We ran HSE06 hybrid DFT on the (101) surface of Pt3Ga (I4/mcm) (4.5 Å film) and found that its calculated band gap is 0.00 eV. We ran r2SCAN meta-GGA on a neutral vacancy on the S sublattice (V$_\text{S}$) (site 2 of 3) in a sheet of Hf$_{2}$PtS$_{3}$Se$_{3}$ (27-atom cell) and found that its ionization energy is 5.96 eV. We ran DFT (PBEsol) on a Pb-for-In substitution (Pb$_\text{In}$) (site 1 of 3) in Sr$_{2}$In$_{3}$ (C2/m) (1 in 18) and found that its density of states within about 0.4 eV of the Fermi level is 0.723 states/eV per atom. We ran PET-OMAD-S (machine-learned potential) on Mg5Sc4 (I4/mmm) and found that its elastic constant C11 is 83.19 GPa, its elastic constant C12 is 1.58 GPa, its elastic constant C13 is 35.42 GPa, its elastic constant C33 is 66.42 GPa and its elastic constant C44 is 41.21 GPa. We ran DFT (PBEsol) on MgCd$_{3}$S$_{2}$Te$_{2}$ (Cm) and found that its elastic Debye temperature is 192.2 K. We ran rMS-RPBEl on a (001) slab of InGaAl2O6 (C2/c) (10.4 Å thin film) and found that its ionization energy is 6.75 eV. We ran PET-OMat-S (machine-learned potential) on MgIrRhAl (F$\bar{4}$3m) and found that its shear modulus (Hill average) is 94.73 GPa, its Young's modulus (Hill average) is 239.8 GPa, its elastic constant C11 is 288.8 GPa, its elastic constant C12 is 111.4 GPa, its elastic constant C44 is 98.95 GPa and its Poisson's ratio (Hill average) is 0.266. When BaBi2As (C2/m) is calculated with r2SCAN meta-GGA, the calculated band gap is 0.00 eV. Experimentally, Ca2CrSbO6 (P21/c) has a saturation moment per atom of 0.236 μB (powder, 5 K, magnetometry). We ran WC on double perovskite Ca$_{2}$CrSbO$_{6}$ and found that its net moment is 0.30 μB/atom. When Y$_{3}$Rh$_{2}$Ag (P4/mmm) is calculated with DFT (PBEsol), the energy of formation is -0.66 eV/atom. When a Sc-for-Zr substitution (Sc$_\text{Zr}$) (site 2 of 2) in Hf$_{2}$Zr$_{3}$CrN$_{6}$ (P$\bar{3}$m1) (1 in 9) is calculated with DFT (PBEsol), the density of states within about 0.4 eV of the Fermi level is 0.273 states/eV per atom, the spin polarisation near the Fermi level is -18.23 % and the largest spin moment on one atom is 1.815 μB. When the (010) surface of SrVO3 (P21/m) (4.0 Å film) is calculated with HSEsol, the calculated band gap is 3.23 eV. We ran DFT (PBEsol) on Cs2AgAuCl4F2 (Fmmm) and found that its volume is 26.0 Å³/atom. When the (11-20) surface of Na2SrO2 (P-3m1) (9.4 Å film) is calculated with r²SCAN+D3(BJ)-ATM, the electron affinity is 1.39 eV. When Ti$_{7}$Co$_{3}$ (P6$_{3}$mc) is calculated with HSE06 hybrid DFT, the density of states within about 0.4 eV of the Fermi level is 0.827 states/eV per atom. We ran vdW-DF2 on a neutral vacancy on the Lu sublattice (V$_\text{Lu}$) in LuCu$_{2}$O$_{4}$ (I4$_{1}$/a) (28-atom cell, from the pure elements) (remark: doubtful: it includes the strain energy of another functional's geometry) and found that its defect formation energy is 10.90 eV. When HfTaB$_{4}$ (P6/mmm) is calculated with rMS-RPBEl, the density of states within about 0.2 eV of the Fermi level is 0.212 states/eV per atom. Measurements on CoPt (P4/mmm) find a = 2.691, c = 3.684 Å (diffraction). We ran r2SCAN meta-GGA on fct CoPt and found that its lattice constant a is 2.676 Å and its lattice constant c is 3.730 Å. We ran r2SCAN meta-GGA on the SrScPt$_{2}$Ga$_{2}$(10$\bar{1}$0) surface (P$\bar{3}$m1) (11.4 Å film) and found that its mean distance to the nearest neighbour is 2.668 Å, its distance between the film's outermost nuclei is 10.04 Å and its shortest distance between two atoms is 2.436 Å. When MgCdAgInS$_{4}$ (Cm) is calculated with r2SCAN meta-GGA, the density is 4.172 g/cm³, the mean distance to the nearest neighbour is 2.458 Å, the lattice constant a is 15.01 Å, the lattice constant b is 4.098 Å, the lattice constant c is 7.110 Å and the β of the conventional cell is 117.4 °. We ran BEEF-vdW on MgZrPd$_{2}$ (Cmcm) and found that its density of states within about 0.4 eV of the Fermi level is 0.678 states/eV per atom. We ran rev-vdW-DF2 on In2Al2Ga2Te5Se (Cm) and found that its calculated band gap is 0.74 eV. We ran HSE12s on the (100) surface of Co2PtNi (I4/mmm) (5.4 Å film) (remark: doubtful: the cells may be in different spin or electronic states, so their differences needn't come from the stated change) and found that its density of states within about 0.2 eV of the Fermi level is 0.275 states/eV per atom, its spin polarisation near the Fermi level is -22.87 % and its largest spin moment on one atom is 2.625 μB. We ran WC on a neutral Pb-on-Sn antisite (Pb$_\text{Sn}$) (next to 6 Se) in Pb$_{3}$Sn$_{2}$Se$_{4}$Te (Cm) (30-atom cell, from the pure elements) (remark: doubtful: it includes the strain energy of another functional's geometry) and found that its defect formation energy is -0.24 eV.